| Formula | Space group | System | Functional | Remark | Result | lab value |
|---|---|---|---|---|---|---|
| NiSnO3 | R-3 | - | PBE | - | computed band gap E$_{g}$ 0.7 eV | - |
| PtAgCuAl | Pmmm | +1% uniaxial strain along [010] | optB88-vdW | - | density of states within about 0.2 eV of the Fermi energy 0.367 states/eV per atom; Fermi-surface average of v$_{F}$ 7.381 10⁵ m/s; E$_{strain}$ 0.196 meV per atom; uniaxial tensile stress (negative in compression) 0.522 GPa | - |
| tetragonal RbMoRuAs$_{2}$ | #119 | +2.4% [110] uniaxial strain | PBE | - | mean atomic volume 24 Å^3/atom | - |
| hexagonal La2O3 | P-3m1 | +1.6% biaxial strain in the (0001) plane, other dimensions held | r2SCAN | - | hole effective mass (harmonic mean over directions) 1.892 m_0; E$_{strain}$ 7.999 meV per atom; direction-averaged in-plane stress σ$_{ip}$ (positive for tension) 4.993 GPa | - |
| monoclinic Co$_{4}$HfZrSi$_{4}$ | #12 | - | r2SCAN | - | density of states within about 0.2 eV of the Fermi energy 0.434 states/eV per atom | - |
| monoclinic WTiV$_{2}$O$_{8}$ | #12 | +3% [100] uniaxial strain | PET-OMat-S (machine-learned potential) | - | E$_{strain}$ 4.227 meV per atom; uniaxial tensile stress (negative in compression) 4.216 GPa | - |
| tetragonal Li$_{4}$GaH$_{4}$ | #87 | - | PET-OMat-S (machine-learned potential) | without LO-TO splitting | highest-frequency Γ mode without LO–TO splitting 1092 cm⁻¹ | - |
| monoclinic Mn$_{3}$Fe$_{4}$Co | #12 | +2% [100] uniaxial strain | PBEsol | doubtful | magnetization M 1.7 μB per atom | - |
| tetragonal HfZr$_{2}$O$_{6}$ | #139 | - | PBE | - | electron band mass 0.88 m_0 | - |
| tetragonal perovskite BaTiO$_{3}$ | - | uniaxially strained by +1% along [001], zero transverse strain | vdW-DF-cx | - | computed band gap E$_{g}$ 1.8 eV | unstrained BaTiO3 (tetragonal, P4mm): band gap 3.2 eV (approximate) |
| hexagonal NiO | #194 | - | PBEsol | - | density of states within about 0.2 eV of the Fermi energy 1.034 states/eV per atom; Fermi-surface average of v$_{F}$ 3.054 10⁵ m/s; spin polarisation of the electronic states near the Fermi level -16.66 %; maximum spin magnetic moment on a single atom 0.271 Bohr magnetons | NiO (Fm-3m): ordered moment 2.2 μB (for Ni, 300 K, magnetic X-ray scattering) |
| hexagonal HfRuN$_{2}$ | #187 | - | PBE | - | volumetric mass density 11.57 g/cm³; avg. NN distance r$_{NN}$ 2.226 Å; unit-cell parameter a 3.128 Å; c lattice constant 5.211 Å; avg. NN distance at the Ru site (6 neighbors) 2.224 Å | - |
| orthorhombic TiTa$_{2}$NbRu$_{4}$ | #65 | - | PET-OMAD-S (machine-learned potential) | - | softest optical mode frequency at q = 0 (negative if unstable) 44.22 cm⁻¹ | - |
| B2 RuSi | - | - | PBE | - | density of states within about 0.2 eV of the Fermi energy 0.127 states/eV per atom | - |
| trigonal ScYAlN$_{3}$ | #156 | - | MACE-MPA-0+D3(BJ) (machine-learned potential) | without LO-TO splitting | highest-frequency Γ mode without LO–TO splitting 668 cm⁻¹ | - |
| monoclinic NaSbBr$_{2}$Cl$_{2}$ | #6 | biaxial ε$_{∥}$ = +3%, (100) plane | PET-MAD-S 1.6+D3(BJ) (machine-learned potential) | - | E$_{strain}$ 5.504 meV per atom; direction-averaged in-plane stress σ$_{ip}$ (positive for tension) 0.944 GPa | - |
| beta-Si$_{3}$N$_{4}$ | - | P63 starting geometry | PBE | - | static k value 8 | static permittivity 7.9 (β, ceramic, 298 K) |
| monoclinic Ga$_{3}$AlN$_{4}$ | #6 | -1.2% [010] uniaxial strain | PBEsol | - | unit-cell parameter a 5.151 Å; b lattice parameter 3.126 Å; c lattice constant 5.498 Å; volumetric mass density 5.480 g/cm³; avg. NN distance r$_{NN}$ 1.914 Å; shortest N–neighbor distance in the first coordination shell 1.893 Å | - |
| tetragonal ScHf$_{2}$TaO$_{8}$ | #82 | - | PET-OMat-S (machine-learned potential) | - | mean atomic volume 11 Å^3/atom | - |
| orthorhombic WP$_{2}$ | #36 | biaxial ε$_{∥}$ = -2.4%, (001) plane | PET-MAD-S 1.6 (machine-learned potential) | - | E$_{strain}$ 19.67 meV per atom; direction-averaged in-plane stress σ$_{ip}$ (positive for tension) -9.205 GPa | - |
| moganite (SiO$_{2}$) | #15 | - | PET-OMat-S (machine-learned potential) | - | mean atomic volume 14 Å^3/atom | volume 12.67 Å³/atom (298 K, diffraction) |
| trigonal PdAgCuBi | #156 | - | PET-OMAD-S (machine-learned potential) | - | shear modulus (VRH average) 14.44 GPa; Young's modulus (Voigt–Reuss–Hill average) 41.19 GPa; C$_{11}$ 96.75 GPa; C$_{12}$ 81.22 GPa; C$_{13}$ 96.65 GPa; C$_{33}$ 145.4 GPa | - |
| polar orthorhombic ZrO$_{2}$ | - | biaxial ε$_{∥}$ = +2%, (100) plane | PBE | - | mean atomic volume 12 Å^3/atom | unstrained ZrO2 (Pca21): volume 11.28 Å³/atom (diffraction) |
| ReFe9 | P-6m2 | - | PET-OMat-S (machine-learned potential) | without LO-TO splitting | highest-frequency Γ mode without LO–TO splitting 262 cm⁻¹ | - |